Computed values

| formula | space group | system | functional | remark | atomic volume [Å³ per atom] | experiment |
|---|---|---|---|---|---|---|
| 3R-CuAlO2 | - | +1% (10-10) biaxial strain | r2SCAN-L | - | 10 | unstrained CuAlO2 (R-3m): volume 10.04 Å³/atom (diffraction) |
| TiAg3 | P63/mmc, no. 194 | +1% (0001) biaxial strain | HSE03 | doubtful | 18 | - |
| HgBe3STe3 | Amm2, no. 38 | - | MACE-MPA-0 (machine-learned potential) | - | 24 | - |
| AgNCO | P21/m | - | rVV10 | - | 15 | volume 14.89 Å³/atom (diffraction) |
| Ga2B2N2SbAs | Cm, no. 8 | - | PET-OMat-S (machine-learned potential) | - | 14 | - |
| Al5BN6 | P31m, no. 157 | +1% axial strain in the [0001] direction | PBEsol | - | 10 | - |
| Cs4TlI4Cl | I4, no. 79 | - | PBEsol | - | 51 | - |
| LuAlO3 | P21/m, no. 11 | - | optB88-vdW | - | 13 | - |
| In3NPAs | Cm, no. 8 | - | PBEsol | - | 22 | - |
| Fr2AsOCl4F | I4mm, no. 107 | - | HSEsol | - | 28 | - |
| Cd2Hg2ZnSe5 | R3m, no. 160 | +1.2% (10-10) biaxial strain | PBEsol | - | 28 | - |
| GeSi2 | Imma, no. 74 | -3% (001) biaxial strain | r2SCAN | - | 20 | - |
| TiV2Sn | Ama2 | - | PBEsol | - | 16 | - |
| Zr3N2O3 | Cmcm, no. 63 | - | PET-OMAD-S (machine-learned potential) | - | 14 | - |
| CaGaH5 | P21, no. 4 | - | BLYP+D3(BJ) | - | 10 | - |
| In3AlP3Sb | Pmm2, no. 25 | +1% (100) biaxial strain | r2SCAN | - | 27 | - |
| Li2PtH6 | Fm-3m, no. 225 | - | PBEsol | - | 8 | - |
| Ti2AlN | P63/mmc | -0.5% biaxial strain in the (0001) plane | r2SCAN+D3(BJ) | - | 13 | - |
| Be3CdSeTe3 | R3m, no. 160 | - | r2SCAN+rVV10 | - | 24 | - |
| TiSi3C4 | R3m, no. 160 | - | r2SCAN | - | 11 | - |
| Ta3Tl | P4/mmm | - | PET-OMAD-S (machine-learned potential) | - | 19 | - |
| WAgNi4 | F-43m, no. 216 | - | mBEEF | - | 12 | - |
| CaLaPd2As2 | P-3m1 | +1.2% uniaxial strain along [11-20] | r2SCAN+D3(BJ) | - | 21 | - |
| Au3ZnGa2 | P4/mmm, no. 123 | - | N12 | doubtful: it relaxed to a cell whose proportions differ from the given one's by over 8% | 17 | - |
| BeCd4SSe4 | Imm2 | - | SCAN+rVV10 | - | 25 | - |
| ScZrSnC | P63mc, no. 186 | - | rVV10 | - | 19 | - |
| Cs2Rb2AuI2Br | Cmmm, no. 65 | - | PBEsol | - | 48 | - |
| HfTi2O | Cmmm | - | LDA | - | 14 | - |
| Nb4Ni | Fmmm, no. 69 | - | PBEsol | - | 16 | - |
| ZrMo2O8 | P-3m1, no. 164 | - | HSE06+D3 | doubtful: two programs disagree under rVV10 | 16 | ZrMo2O8 (C2/c): volume 13.00 Å³/atom (diffraction) |
| SrMgAg2AlIn | C2/m, no. 12 | - | PBEsol | - | 23 | - |
| Ba2AgAu4Sb3 | P-4m2 | - | PET-OMAD-S (machine-learned potential) | - | 25 | - |